Simulation summary

Calculations on hexagonal Sc$_3$In (space group P6$_3$/mmc) with r2SCAN yield a formation energy per atom of -0.38 eV/atom.

With r2SCAN, we obtain for LiMg$_6$Ga (space group Amm2) a formation energy per atom of -0.05 eV/atom.

With r²SCAN+U, we obtain for V$_2$Si$_2$O$_7$ (space group P$\bar{1}$) a formation energy per atom of -2.81 eV/atom.

Calculations on KSbO3 (space group R-3) with r²SCANh yield a formation energy per atom of -1.77 eV/atom.

With r2SCAN, we obtain for Ti$_2$Co$_3$Sn$_2$ (space group R3m) a formation energy per atom of -0.35 eV/atom.

With r²SCAN+rVV10, we obtain for Hg$_3$CdTe$_4$ (space group P$\bar{4}$3m) a formation energy per atom of -0.25 eV/atom.

With PBEsol, we obtain for Cr2Ru (space group I4/mmm) a formation energy per atom of 0.12 eV/atom.

Calculations on Li2Cu5Si4O14 (space group P-1) with r²SCAN+U yield a formation energy per atom of -2.10 eV/atom.

Calculations on Nb$_3$Ge$_2$ (space group P4/mbm) with r2SCAN yield a formation energy per atom of -0.49 eV/atom.

Calculations on CrCoGe (space group P6$_3$/mmc) with r2SCAN yield a formation energy per atom of -0.08 eV/atom.

With r2SCAN, we obtain for Mg2Si (space group Pnma) a formation energy per atom of -0.12 eV/atom. Measurements on Mg2Si (Fm-3m) find a formation enthalpy of -67 kJ/mol.

With r²SCAN+rVV10, we obtain for GeTe2 (space group I-42d) a formation energy per atom of -0.02 eV/atom.